DFT results

| Compound | Symmetry | Case | Theory | Remark | Result | observed |
|---|---|---|---|---|---|---|
| γ-Ca2SiO4 | Pnma | - | r2SCAN+U | - | bulk modulus K 99 GPa | Ca2SiO4 (P21/c): bulk modulus 103 GPa (powder) |
| rock-salt BaTe | Fm-3m | - | r2SCAN+rVV10 | - | computed band gap 1.91 eV | - |
| Sn2Bi2Te5 | #164 | - | r²SCAN | - | r2SCAN electron-phonon coupling constant λ at a doping of 0.05 electrons per atom 0.869; logarithmic moment ω_log of the r2SCAN Eliashberg spectral function at a doping level of 0.05 e⁻/atom 5.8 meV; r2SCAN superconducting transition temperature from anisotropic theory with 0.05 added electrons per atom 3.8 K; T_c at 0.05 e/atom electron doping (r2SCAN) 3.7 K | - |
| orthorhombic NiGe | - | - | r²SCAN | - | current spin polarization P (majority minus minority) 0.00 %; minimum directional plasma frequency 4.77 eV; ħω_p (largest principal component) 5.48 eV; ρλ figure of merit 13.5 10⁻¹⁶ Ω m²; ρ_0λ along the optimal transport axis 11.9 10⁻¹⁶ Ω m²; ρλ figure of merit along the least favorable axis 16.6 10⁻¹⁶ Ω m² | - |
| SrCu2O3 | Cmmm | temperature: 300 | Boltzmann equation in the hybrid HSE06 | - | avg. phonon linewidth/frequency (300 K, BTE, HSE06) 2.50 %; off-diagonal share of the lattice thermal conductivity at room temperature in an HSE06 BTE calculation 4.55 % | - |
| BeGeAs2 | I-42d | - | MPB, on r2SCAN+rVV10 with the gap of HSE06 | - | smallest distance between the centers of two waveguides for 1550 nm light 1057 nm | - |
| CaSn2Sb2 | Cmcm | (010) surface | r2SCAN+rVV10 | - | surface energy σ 0.49 J m⁻² | - |
| Cd4ZnTe5 | R3m | - | AMSET (on HSE06's bands) | - | photodiode electron mobility μ_n 541.7 cm²/Vs; mobility μ_p of holes in the photodiode material 70.0 cm²/Vs | - |
| Sn2Pd2Mg | #59 | - | r²SCAN | - | E_p,mid/E_p,max of the three principal plasma energies 0.97; solar absorptance of a flat surface 35 %; daylight transmittance at a film thickness of 10 nm 28 %; −Re(ε)/Im(ε) at a wavelength of 633 nm 0.46; R(633 nm) 65 %; difference in %R between polarizations (λ = 633 nm) 10 points | - |
| orthorhombic MgSiN2 | #33 | - | r2SCAN with independent particles and HSE06's gap, at long wavelengths | - | IPA birefringence Δn(0) in the static limit 0.019; index of refraction n(λ → ∞) at the independent-particle level 1.97 | - |
| TiBa2S4 | #62 | - | r²SCAN | - | shear modulus 11 GPa; Young's modulus 29 GPa | - |
| PbIn2Te(211) slab | #122 | - | r2SCAN+rVV10 | - | surface energy σ 0.43 J m⁻² | - |
| Ni12Dy2As7 | #174 | - | r²SCAN | 4f levels left out | computed band gap 0.00 eV | - |
| V2O11S2 | #15 | - | r2SCAN+rVV10 | - | enthalpy of formation -1.90 eV/atom | - |
| CuLu3O6 | #2 | - | AMSET without the carriers' screening of phonons (r2SCAN's bands fitted to HSE06's, with spin-orbit coupling) | - | relative contribution of polar optical phonons to hole scattering in the pure crystal at room temperature 87 %; ratio of the maximum p-type power factor along the best axis to the worst-axis power factor at the same carrier concentration (AMSET, 300 K) 357.2; AMSET best-axis power factor S²σ at optimal hole doping at room temperature 11.9 μW/(cm K²); hole conductivity σ_p from AMSET (10¹⁹ holes/cm³, 300 K) 11 S/cm; hole mobility at p = 10¹⁹ cm⁻³ and 300 K (AMSET) 7 cm²/Vs | - |
| Zr2Co2Pb | P4/mbm | (201) surface | r²SCAN | - | surface energy σ 1.59 J m⁻² | - |
| Ti3TaN | Pm | (201) surface | r²SCAN | - | surface energy σ 2.25 J m⁻² | - |
| AlZn3Sr3 | #63 | - | r²SCAN | - | magnetization M 0.00 μB/atom | - |
| Sr-gehlenite (Al2Sr2SiO7) | #35 | - | DD-RSH-CAM with spin-orbit coupling | - | computed DD-RSH-CAM direct–fundamental gap difference E_g,dir − E_g 0.15 eV | - |
| monoclinic NbAlO4 | #12 | - | r²SCAN | - | shear modulus 82 GPa; Young's modulus 216 GPa | - |
| CdAgF3 | #62 | element: Cd | an NMR calculation (GIPAW in r2SCAN-L) | - | ¹¹³Cd chemical shielding span (σ_33 − σ_11) 81 ppm | - |
| Re4Hf9As(10-10) slab | #194 | - | r²SCAN | - | surface energy σ 1.97 J m⁻² | - |
| ScHf3N4 | Cmmm | - | r²SCAN | - | shear modulus 181 GPa; Young's modulus 442 GPa | - |
| PbCaSr | #62 | - | r²SCAN | - | maximum directional lattice thermal conductivity at room temperature from the Boltzmann transport equation with r2SCAN 1.54 W/m·K | - |